compound & space group & case & method & computed band-gap energy [eV] & expt. \\
\hline
Sn2SSeTe2 & No. 3 & - & B3PW91 & 1.5 & - \\
Nb$_3$VMoC$_5$ & Cm & - & HSE06 & 0.0 & - \\
NaEuAg$_2$Cu$_2$Ge$_4$ & C222 & - & HSEsol & 0.0 & - \\
Ta$_2$Pd$_2$GeSi & Pmc2$_1$ & - & r2SCAN & 0.0 & - \\
Cd$_5$Be$_2$STe$_6$ & Cm & - & HSE06 & 1.8 & - \\
HgMg$_3$S$_3$Te & P3m1 & - & ωB97X & 5.1 & - \\
C$_6$H$_3$F$_3$ & C2/c & - & HSE06+D3 & 5.7 & - \\
MgSnPBi & I2$_1$2$_1$2$_1$ & - & HSE06 & 0.5 & - \\
Ta$_3$PdSi$_3$ & C2/m & on the lattice of Zr3PdSi3 & WC & 0.0 & - \\
Ga$_4$In$_3$N$_7$ & R3m & - & PBEsol & 0.4 & - \\
Fe$_4$As$_3$PSe$_4$ & P1 & P1 order with 40% unlike pairs & PBEsol & 0.4 & - \\
TiMo3 & Immm & - & BEEF-vdW & 0.0 & - \\
In3Ga4P4As3 & R3m & - & OFR2 & 0.2 & - \\
Pd$_2$CuIn$_2$ & C2/m & on the lattice of Au2CuIn2 & PBEsol & 0.0 & - \\
In$_2$ZrSnF$_{10}$ & C2/m & - & LDA+U & 2.3 & - \\
Cs$_2$CrClBr$_5$ & I4mm & -1.2% biaxial strain in the (001) plane & HSE06 & 0.0 & - \\
Au$_7$Pt$_2$ & P$\bar{3}$1m & - & r2SCAN & 0.0 & - \\
C$_{13}$H$_{10}$N$_4$O$_5$ & C2 & at 0.5 GPa & optB86b-vdW & 1.8 & - \\
C$_6$H$_{12}$N$_2$PdS$_4$ & P$\bar{1}$ & -2% biaxial strain in the (100) plane & DSH & 4.9 & - \\
RbNdS$_2$ & R$\bar{3}$m & - & TASK & 0.0 & - \\
MnGaSn & I4/mmm & spins alternating (110) planes & PBEsol & 0.0 & - \\
V$_3$Ti$_2$Se$_7$Te$_3$ & P3m1 & - & vdW-DF2 & 0.0 & - \\
InGaMgO$_4$ & R3m & - & SCAN+rVV10 & 2.7 & - \\
Ga$_2$Te$_5$ & Cmc2$_1$ & -0.8% uniaxial strain along [100] & HSE06+D3 & 1.3 & Ga2Te5 (I4/m): smallest direct gap 1.36 eV (film, optical absorption corrected for scattering) \\